crystal; space group; measured; method; computed smallest direct band-gap energy Eg,dir [eV]; bandgap calculated with spin–orbit coupling (SOC) [eV]
In2Se3; I41md, #109; "In2Se3 (alpha, 3R rhombohedral, R3m): band gap = 1.42 eV (single crystal, UV-vis absorption); In2Se3 (phase not stated): smallest direct gap = 1.42 eV (direct)"; HSE06 hybrid DFT; 2.27; 2.18
ThPa2O7; R-3m, #166; -; r2SCAN meta-GGA; 3.44; 3.14
NbO(AsO4); Pnma, #62; -; HSE06 hybrid DFT; 3.96; 3.95
Ba2MgAsP; Cmc21; -; HSE06 hybrid DFT; 1.60; 1.39